DFT results

PET-MAD-S 1.6+D3(BJ) (machine-learned potential) run on BaZnAsF [P4/nmm, #129] finished: bulk modulus = 53 GPa; vs expt.: bulk modulus 56 GPa (powder, synchrotron XRD in a diamond anvil cell to 17.5 GPa)
CHGNet 0.3.0 (machine-learned potential) run on wurtzite AlAs finished: bulk modulus = 59 GPa; vs expt.: AlAs (zincblende, F-43m): bulk modulus 77 GPa
MACE-MPA-0 (machine-learned potential) run on NiRhCuAl [F-43m] finished: bulk modulus = 165 GPa
PET-OMat-S (machine-learned potential) run on Ta3VC4 [C2/m] finished: bulk modulus = 297 GPa
PBE run on clausthalite (PbSe) finished: bulk modulus = 47 GPa; vs expt.: bulk modulus 54 GPa (clausthalite)
PET-OMAD-S (machine-learned potential) run on NbPt2Si3 [Pmc21, #26] finished: bulk modulus = 182 GPa
PBE run on ZnSe [P63mc, #186], cell parameters taken from ZnS finished: bulk modulus = 110 GPa; vs expt.: unstrained ZnSe (F-43m): bulk modulus 59 GPa (polycrystal, 298 K)
PBEsol run on ordered In0.5Al0.5YN2 [P-4m2, #115] finished: bulk modulus = 126 GPa
PBE run on AlGaMgSe4 [R3m, #160] finished: bulk modulus = 34 GPa
RPBE run on PbGe [F-43m, #216] finished: bulk modulus = 30 GPa
vdW-DF run on BaCd2Sb2 [P-3m1] finished: bulk modulus = 33 GPa
PET-OMAD-S (machine-learned potential) run on ordered Sc0.8Al0.2N [C2/m, #12] finished: bulk modulus = 209 GPa